Computed values

Q: What does r2SCAN give for Al2AsGaSb2 in Imm2?
A: The formation energy is -0.33 eV per atom.

Task: estimate the r2SCAN result for BaCd2Sb2 in P-3m1 (remark: doubtful: it includes the strain energy of another functional's geometry).
Answer: formation energy -0.69 eV per atom

Q: What does PBE give for α-LiAlO2 in R-3m (-2.4% biaxial strain in the (0001) plane) (remark: without LO-TO splitting)?
A: The highest zone-center phonon frequency is 735 cm⁻¹.

Q: What does r2SCAN give for rutile zinc fluoride?
A: The mean electron effective mass is 0.45 electron masses.

Task: estimate the PBE result for B2 AlRu in Pm-3m.
Answer: density of states within about 0.2 eV of the Fermi level 0.828 states/eV per atom, mean Fermi velocity 5.352 10⁵ m/s, shear modulus (Hill average) 106.8 GPa, Young's modulus (Hill average) 272.6 GPa, elastic constant C11 316.5 GPa and elastic constant C12 146.9 GPa
In the lab, it shows a shear modulus of 106 GPa (polycrystal, experimental column of Table 8) and a Young's modulus of 271 GPa (polycrystal, experimental column of Table 8).

Q: What does PBEsol give for marcasite-type ruthenium diarsenide?
A: The hole mass (harmonic mean over directions) is 0.279 m_e.

Task: estimate the PBE result for Pb2BiPS6 in C2/m (on the lattice of Pb2BiSbS6) (remark: doubtful).
Answer: density of states within about 0.2 eV of the Fermi level 0.362 states/eV per atom

Q: What does PBEsol give for xenotime YPO4 in I41/amd (on the lattice of LuPO4) (remark: without LO-TO splitting)?
A: The highest zone-center phonon frequency is 1061 cm⁻¹.
As measured, unstrained YPO4 (I41/amd) has a highest zone-centre phonon of 1058 cm⁻¹ (Raman).

Task: estimate the PET-OMAD-S (machine-learned potential) result for Hf2MoSi8Zr in C222.
Answer: lowest optical phonon at the zone centre (negative if imaginary) 122.4 cm⁻¹

Task: estimate the PBEsol result for Ta6GeSi in Pm-3 (-1% biaxial strain in the (110) plane).
Answer: density 15.09 g/cm³, mean distance to the nearest neighbour 2.591 Å, shortest distance from Ge to its first shell of neighbours 2.830 Å, longest distance from Ge to its first shell of neighbours 2.867 Å and strain normal to the (110) plane 0.979 %

Task: estimate the PBE result for Co2Si2TiV in Pmn21 (biaxial ε∥ = +0.75%, (001) plane).
Answer: density of states within about 0.4 eV of the Fermi level 0.814 states/eV per atom, energy relative to the unstrained cell 1.487 meV/atom and mean in-plane stress, positive in tension 2.468 GPa

Task: estimate the PBEsol result for CoFe6Ni in Amm2 (biaxial ε∥ = +0.5%, (001) plane).
Answer: longest distance from Ni to its first shell of neighbours 2.463 Å and strain normal to the (001) plane -0.371 %

Task: estimate the rev-vdW-DF2 result for AlGaO6Sc2 in R-3 (under 15 GPa).
Answer: hole mass (harmonic mean over directions) 1.090 m_e

Task: estimate the PBE result for NiRu2 in C2/m (biaxial ε∥ = -0.5%, (001) plane).
Answer: density of states within about 0.2 eV of the Fermi level 1.174 states/eV per atom

Q: What does Stillinger-Weber (force field) give for S2Se2TeZn5 in I-4m2 (+3% [001] uniaxial strain, lateral dimensions fixed)?
A: The energy relative to the unstrained cell is 6.514 meV/atom and the uniaxial stress, positive in tension is 2.977 GPa.

Task: estimate the PET-MAD-S 1.6 (machine-learned potential) result for VCoB2 in I-4m2 (at 5 GPa).
Answer: volume 8.1 Å³ per atom

Task: estimate the PBE result for GeN4SiSn in Pm.
Answer: lattice constant a 8.162 Å, lattice constant b 3.152 Å, lattice constant c 8.217 Å, density 4.920 g/cm³, mean distance to the nearest neighbour 1.817 Å and β of the conventional cell 118.4 °

Q: What does PBE give for Al7Co2Cu4Ni2 in P3m1 (biaxial ε∥ = -1.2%, (0001) plane)?
A: The lattice constant a is 4.002 Å, the lattice constant c is 15.09 Å, the density is 5.381 g/cm³, the mean distance to the nearest neighbour is 2.438 Å, the shortest distance from Al to its first shell of neighbours is 2.401 Å and the longest distance from Al to its first shell of neighbours is 2.957 Å.

Task: estimate the MACE-MPA-0 (machine-learned potential) result for InLa2O6Sc in P21/c.
Answer: volume 14.0 Å³ per atom

Task: estimate the LDA result for Ag4P2Sr in R-3m.
Answer: formation energy -0.31 eV per atom

Q: What does AM05 give for AsCaIMg in Pmm2 (biaxial ε∥ = +3%, (001) plane)?
A: The energy relative to the unstrained cell is 5.559 meV/atom and the mean in-plane stress, positive in tension is 0.809 GPa.

Task: estimate the RPBE+D3 result for sodium (Na) in P63/mmc.
Answer: density of states within about 0.2 eV of the Fermi level 0.480 states/eV per atom and mean Fermi velocity 10.41 10⁵ m/s

Task: estimate the PBEsol result for BeCe2As2Te in P-6m2 (at 4.5 GPa).
Answer: volume 28.1 Å³ per atom

Task: estimate the PBE result for layered hexagonal scandium nitride.
Answer: lowest optical phonon at the zone centre (negative if imaginary) 229.9 cm⁻¹